DFT results

HSEsol gives Br1 In1 in Cmcm (ε_biax = -4.5% in the (010) plane, all other strains zero) a calculated smallest direct gap of 1.128 eV. In experiments on unstrained Br1 In1 (Cmcm), the smallest direct gap is 2.33 eV (2 K, polarised reflection).

DFT (r2SCAN) gives Ba1 P2 Ta1 in R3̄m an average volume per atom of 22.4 Å3/atom.

DFT (r2SCAN) gives Sr2SH2 in I4/mmm a m_e* of 0.50 m0.

DFT (PBEsol) gives Sc3Ag3VTe8 in R-3m (remark: without LO-TO splitting) a maximum zone-center phonon frequency (no LO-TO splitting) of 234 1/cm.

mBEEF predicts that C10H10Fe in P21/c (at 1 GPa) (remark: doubtful) has a m_e* of 4.31 m0.

DFT (LDA) gives M-YNbO₄ (+2.25% shear, axes [100] and [010]) a m_e* of 1.22 m0.

DFT (r2SCAN) gives La2 Lu1 O6 Sc1 in P6̄m2 an average volume per atom of 19.4 Å3/atom.

DFT (r2SCAN) predicts that As1 Sc4 Se3 Te1 in P1 (atomic ordering with Cm symmetry) has a density of states within about 0.4 eV of the Fermi energy of 0.352 states/eV per atom.

PET-MAD-S 1.6+D3(BJ) (machine-learned potential) gives Be3 S5 Se2 Zn4 in R3m (+2.25% shear, axes [11̄00] and [0001]) an E_strain of 1.040 meV atom⁻¹ and a shearing stress (τ) of 0.819 GPa.

hybrid DFT (HSE06) predicts that B6As5Sb in Cm (-2% biaxial strain in the (001) plane) has a calculated smallest direct gap of 1.874 eV, an E_strain of 12.02 meV atom⁻¹ and a mean biaxial stress (tension positive) of -6.903 GPa.

DFT (LDA) gives Al2 Co1 Si2 in C2/m a density of states within about 0.2 eV of the Fermi energy of 0.289 states/eV per atom.

Stillinger-Weber (force field) gives Cd3 Hg2 Se1 Te4 in R3m an elastic constant C44 of 17.06 GPa, a VRH Poisson's ratio of 0.314, an isotropic aggregate V_P of 3.209 km/s, an isotropic aggregate V_S of 1.673 km/s and a θ_D from elastic constants of 174.4 K.

hybrid DFT (HSE06) gives L10 NiPt (ε_biax = +1.2% in the (100) plane) an average volume per atom of 13.8 Å3/atom.

DFT (r2SCAN) gives Ag3 Zr1 in P4/nmm an average volume per atom of 18.8 Å3/atom.

DFT (LDA) predicts that Cd3 Mg1 Se4 in P2₁/m (fixed MgCd₃S₄ cell) has a density of states within about 0.4 eV of the Fermi energy of 0.211 states/eV per atom.

MS0 gives Mg6 Pb2 S1 Se7 in Cm a m_e* of 0.31 m0.

DFT (r2SCAN) predicts that Cu1 Er1 Ge1 in P6₃/mmc has a density of states within about 0.2 eV of the Fermi energy of 1.918 states/eV per atom, a spin polarization near E_F of -91.62 % and a maximum spin magnetic moment on a single atom of 2.809 μ_B.

DFT (PBEsol) predicts that C2 Cr2 N3 Ti3 in R3m has a lattice parameter along the a axis of 2.972 Å, a unit-cell parameter c of 35.80 Å, a density of 5.704 g cm⁻³ and an average nearest-neighbour interatomic distance of 2.062 Å.

TASK predicts that MoTlF6 in Fm-3m has a net magnetization of 0.12 Bohr magnetons per atom.

HISS gives LiAgSc2Se4 in I-4 an average volume per atom of 27.0 Å3/atom.

PET-OMat-S (machine-learned potential) predicts that Ge1 N8 Si4 Sn1 in I4̄ has a bulk elastic modulus of 214 GPa.

DFT (PBEsol) gives Ba4 Bi1 I5 in Immm (+1.12% shear, axes [010] and [001]) a m_e* of 0.39 m0.

DFT (PBEsol) predicts that La2 Sb1 in I4/mmm (ε_biax = +2.4% in the (001) plane) has a calculated VBM–CBM gap of 0.00 eV. In experiments on unstrained La2 Sb1 (I4/mmm), the band gap is 0 eV (a metal, no gap).

LDA+U gives Al1 Cu2 Ga1 S2 Se2 in C2 a calculated smallest direct gap of 1.176 eV.

hybrid DFT (HSE06) gives Pt6 Ta7 in R3̄m an average volume per atom of 16.6 Å3/atom.

DFT (PBEsol) predicts that Bi2 O9 Si3 in P6₃/m (at a pressure of 6 GPa) has a harmonic average of the effective mass of holes over crystal directions of 1.343 m0.

RPA@r2SCAN predicts that Au3In2 in R-3m has a ΔH_f of -0.07 eV/atom.

DFT (r2SCAN) predicts that Au1 In4 La12 Pd1 in P6̄2m (ε_biax = -0.75% in the (0001) plane) has a lattice strain perpendicular to the (0001) planes of 0.974 %.

hybrid DFT (HSE06) gives Ni3P-type Ta₃Ge (fixed Ta₃Si cell) a calculated VBM–CBM gap of 0.00 eV. Experimentally, unstrained Ta3Ge (A15 (Cr3Si type), Pm-3n) has a band gap of 0 eV (a metal, no gap).

HSE06+D3(BJ) gives monoclinic benzene (C6H6) in P21/c a calculated VBM–CBM gap of 5.35 eV.

r2SCAN+D3(BJ) predicts that VSn4S10 in P-3m1 (on the lattice of VSn4Se10) has a net magnetization of 0.07 Bohr magnetons per atom.

DFT (LDA) gives Ag1 Cu2 Ir3 in P3m1 (fixed Co₃AgCu₂ cell) a density of states within about 0.2 eV of the Fermi energy of 0.691 states/eV per atom.